Simulation summary

indium bismuth telluride (In$_3$BiTe$_2$) in I4/mmm
functional: DFT (PBEsol)
ΔH$_f$: -0.2 eV/atom

Ir-Ga compound IrGa in P6$_3$/mmc
functional: r²SCAN+rVV10
ΔH$_f$: -0.2 eV/atom
observed: IrGa (Pm-3m): formation enthalpy = -86.6 kJ/mol (give or take 0.019, by direct synthesis calorimetry)

KAlSeS in P$\bar{1}$, 71% unlike-species pairs, P$\bar{1}$ ordering
functional: PET-OMAD-S (machine-learned potential)
relative energy E$_{rel}$ (reference: C2 ordering): -0.749 meV atom⁻¹

Hf-Au compound HfAu$_5$ in Cmmm
functional: DFT (PBEsol)
near-Fermi-level density of states (DOS, window half-width ≈ 0.2 eV): 0.453 states/eV per atom
Hill-averaged shear modulus G$_H$: 34.22 GPa
Hill-averaged Young's modulus: 96.12 GPa
VRH Poisson's ratio: 0.404
isotropic aggregate V$_P$: 3.410 km s⁻¹
transverse sound velocity v$_t$ of the polycrystalline aggregate: 1.366 km s⁻¹